First-principles data

ZnMgO2 (space group Pmmn), uniaxial [001] strain of +2.4% / GGA-PBE / CBM effective mass 0.25 m₀
fcc Au / rSCAN / near-Fermi-level density of states (DOS, window half-width ≈ 0.2 eV) 0.269 states/eV per atom / avg. Fermi velocity v_F 14.27 10⁵ m/s / arithmetic mean of the Voigt and Reuss shear moduli 21.00 GPa / isotropic Young's modulus in the Voigt–Reuss–Hill (VRH) scheme 60.28 GPa / single-crystal elastic constant C11 172.3 GPa / single-crystal elastic constant C12 147.8 GPa [measured: shear modulus = 27 GPa, Young's modulus = 79 GPa (fcc, 293 K, annealed), C11 = 192.9 GPa (single crystal), C12 = 157 GPa (fcc, single crystal, 298 K)]
D03 SnCu3, under 3 GPa / GGA-PBE / average volume per atom 14.3 Å^3/atom [measured: SnCu3 (Cmcm) at ambient pressure: volume = 14.29 Å³/atom (293 K, diffraction)]
Al8P7As (space group Pmm2), uniaxial [010] strain of +1% / GGA-PBE / unit-cell edge length a 3.914 Å / unit-cell edge length b 7.908 Å / lattice parameter c 11.00 Å / mass per unit volume 2.476 g/cm^3 / mean NN distance 2.393 Å / minimum first-shell coordination distance d_min of P 2.384 Å
Zn3BeS4 (space group R3m) / r²SCAN / CBM effective mass 0.23 m₀
SnCrF6 (space group R-3) / GGA-PBE / near-Fermi-level density of states (DOS, window half-width ≈ 0.2 eV) 0.262 states/eV per atom / spin polarisation of the electronic states near the Fermi level -6.64 % / largest local spin magnetic moment μ_spin 3.028 μ_B
AlN (space group P6_3/mmc), uniaxial [11-20] strain of +1.5% / HSEsol / computed direct band gap 6.395 eV [measured: AlN (F-43m): smallest direct gap = 5.93 eV (film, spectroscopic ellipsometry)]
Ta2HfNiO8 (space group P2) / GGA-PBE (remark: doubtful) / CBM effective mass 2.18 m₀
rhombohedral Al4C3 (space group R-3m), uniaxial [0001] strain of +2% / GGA-PBEsol / unit-cell edge length a 3.331 Å / lattice parameter c 25.49 Å / mass per unit volume 2.928 g/cm^3 / mean NN distance 1.981 Å / minimum first-shell coordination distance d_min of C 1.946 Å / d_max from C to its first coordination shell 2.220 Å [measured: unstrained Al4C3 (D7_1 type, R-3m): a = 3.33, c = 24.98 Å; unstrained Al4C3 (R-3m): density = 3 g/cm³ (X-ray density, X-ray diffraction)]
Nb3MoS4Se4 (space group P3m1) / PBE+D3(BJ) / E_form -0.95 eV atom⁻¹
CoRu2 (space group Fmmm) / PET-OMat-S (machine-learned potential) / average volume per atom 13.4 Å^3/atom
ε-SnAg3 (space group Pmmn), uniaxial [001] strain of +1.6% / r2SCAN+rVV10 / near-Fermi-level density of states (DOS, window half-width ≈ 0.2 eV) 0.288 states/eV per atom
Sn4AuFe6 (space group R-3m) / GGA-PBEsol / total magnetic moment per atom 1.15 Bohr magnetons per atom
cadmoindite (In2CdS4) / DFT-LDA / CBM effective mass 0.11 m₀ [measured: electron mass = 0.17 m_e (Faraday effect)]
Ni2NbHf (space group P4/mmm) / SevenNet-l3i5 (machine-learned potential) (remark: without LO-TO splitting) / highest Γ-point phonon frequency 256 cm-1
TiHfO4 (space group C2) / PET-OMat-S (machine-learned potential) / average volume per atom 13.0 Å^3/atom
VTaTi2S8 (space group Cmm2) / HSE / total magnetic moment per atom 0.15 Bohr magnetons per atom
YGaAl2N4 (space group Pmmm) / AM05 / computed energy band gap 1.67 eV
TiHfPb2O6 (space group P4mm), uniaxial [001] strain of +1%, laterally clamped / GGA-PBEsol / strain energy 0.399 meV/atom / σ_uniaxial (tensile > 0) 1.346 GPa
ZnMg3O4 (space group P2_1/m) / MACE-MPA-0 (machine-learned potential) / E_form -2.49 eV atom⁻¹
InGa2P3 (space group R3) / vdW-DF-C09 / average volume per atom 22.4 Å^3/atom
alpha-LiAlO2 (space group R-3m), at 6 GPa / PBE+D3 / average volume per atom 7.8 Å^3/atom [measured: LiAlO2 (P41212) at ambient pressure: volume = 10.52 Å³/atom (diffraction)]
NbC (space group Fm-3m), cell parameters taken from VC / LDA (VWN) / computed energy band gap 0.00 eV [measured: unstrained NbC (phase not stated): band gap = 0 eV (a metal, no gap)]
KSbSe2 (space group P2/c), uniaxial [001] strain of +3% / GGA-PBE / unit-cell edge length a 6.695 Å / unit-cell edge length b 6.610 Å / lattice parameter c 13.94 Å / mass per unit volume 3.770 g/cm^3 / mean NN distance 2.774 Å / minimum first-shell coordination distance d_min of Sb 2.608 Å
NbTiO4 (space group Pmn2_1), (100) plane strained biaxially by -1.2% / GGA-PBEsol / unit-cell edge length a 2.975 Å / unit-cell edge length b 9.355 Å / lattice parameter c 4.680 Å / mass per unit volume 5.222 g/cm^3 / mean NN distance 1.960 Å / minimum first-shell coordination distance d_min of O 1.929 Å
MgI2 (space group R-3m), -2.4% biaxial (0001) strain at constant perpendicular cell length / PBE+D3(BJ) / minimum optical phonon frequency ω_min at the Γ point (imaginary modes negative) 67.27 cm-1
L12 AuFe3 / DFT-LDA (remark: doubtful) / total magnetic moment per atom 1.92 Bohr magnetons per atom
FeYO3 (space group P6_3/mmc), (0001) plane strained biaxially by +1.5% / DFT-LDA (remark: not the ground state; doubtful) / strain energy 1.148 meV/atom / mean in-plane normal stress in the tension-positive convention 1.388 GPa
SnSi3O8 (space group Cmmm), uniaxial [100] strain of +1.2% / HSE06@PBE / computed direct band gap 5.322 eV
Ga6SeS5 (space group Cm), (100) plane strained biaxially by +2% / PBE+D3(BJ) / d_max from Ga to its first coordination shell 2.470 Å / relative change in the (100) interplanar spacing -1.572 %
Pt3Pd3CoMn (space group Pmm2), shear strain of +2.25% between the [010] and [100] directions / GGA-PBE / total magnetic moment per atom 0.96 Bohr magnetons per atom
Ti2LaKO6 (space group Amm2), (001) plane strained biaxially by +2% / PET-MAD-S 1.6 (machine-learned potential) / strain energy 10.30 meV/atom / mean in-plane normal stress in the tension-positive convention 6.607 GPa